At the r2SCAN+D4 level, an Y₂C electride(10-17) slab in No. 166 shows a work function φ of 2.86 eV. In experiments on Y2C (R-3m), the work function is 2.9 eV (polycrystal, photoelectron spectroscopy).